Simulation summary

Q: What does r²SCAN give for Gd3 O12 Sc5 (space group Ia3̄d, #230)?
A: The atomic volume is 13.3 Å³ per atom.

Task: estimate the r²SCAN+U result for CsCu6F18 (space group P2/m).
Answer: atomic volume 13.8 Å³ per atom

Q: What does r²SCAN give for Ru1 Si3 W2 (space group P4mm, #99)?
A: The atomic volume is 13.6 Å³ per atom.

Q: What does r²SCAN+rVV10 give for FeScGeSe5 (space group Cm)?
A: The atomic volume is 25.0 Å³ per atom.

Q: What does r²SCAN give for Ag2 Hf1 O3 (space group R3̄c, #167)?
A: The atomic volume is 14.9 Å³ per atom.

Q: What does r²SCAN give for Hf2NbIn (space group P4/mmm)?
A: The atomic volume is 20.8 Å³ per atom.

Q: What does r²SCAN+U give for CoGa2O5 (space group P-1)?
A: The atomic volume is 10.8 Å³ per atom.

Task: estimate the r²SCAN result for Co1 Fe4 Pd6 Pt7 (space group Pmm2, #25).
Answer: atomic volume 14.4 Å³ per atom

Q: What does r²SCAN give for In1 N2 Ti1 (space group P3, #143)?
A: The atomic volume is 12.9 Å³ per atom.

Task: estimate the r²SCANh result for CeTaN3 (space group Pnma).
Answer: atomic volume 12.5 Å³ per atom

Q: What does r²SCAN give for SrSiB2O6 (space group P212121)?
A: The atomic volume is 10.6 Å³ per atom.

Q: What does r²SCAN give for Ge1 Nb1 Pt1 (space group Pnma, #62)?
A: The atomic volume is 16.0 Å³ per atom.

Q: What does r²SCAN+rVV10 give for Au1 Cu4 O4 P1 (space group I4̄, #82)?
A: The atomic volume is 13.1 Å³ per atom.

Task: estimate the r²SCAN result for ZrSi2O6 (space group P-31m).
Answer: atomic volume 9.4 Å³ per atom

Task: estimate the r²SCAN result for Zr3FeCo2N (space group Fd-3m).
Answer: atomic volume 14.6 Å³ per atom

Task: estimate the r²SCAN result for B3 Ga7 (space group C2/m, #12).
Answer: atomic volume 16.4 Å³ per atom

In the lab, Li4 O5 Te1 (P-1) shows a volume of 9.12 Å³/atom (diffraction).
Q: What does r²SCAN give for Li4 O5 Te1 (space group I4/m, #87)?
A: The atomic volume is 9.2 Å³ per atom.

Task: estimate the r²SCAN+U result for FeScTiO5 (space group P-1).
Answer: atomic volume 11.4 Å³ per atom

Task: estimate the r²SCAN+rVV10 result for NaLiS (space group P4/nmm).
Answer: atomic volume 18.8 Å³ per atom

Task: estimate the r²SCAN result for Al1 C3 N1 Si3 (space group P3m1, #156).
Answer: atomic volume 10.4 Å³ per atom

In experiments on Te (P3121), the volume is 33.99 Å³/atom (diffraction).
Task: estimate the r²SCAN+rVV10 result for Te (space group R32, #155) (no spin).
Answer: atomic volume 42.0 Å³ per atom

Experiment gives FeSi2 (P4/mmm) a volume of 12.47 Å³/atom (diffraction).
Q: What does r²SCAN give for FeSi2 (space group Fm-3m)?
A: The atomic volume is 12.9 Å³ per atom.

Task: estimate the r²SCAN result for H3 Li1 Mg1 (space group R3̄, #148).
Answer: atomic volume 9.6 Å³ per atom

Q: What does r²SCAN give for Ag1 Bi2 Rb1 Sn1 (space group P2, #3)?
A: The atomic volume is 33.0 Å³ per atom.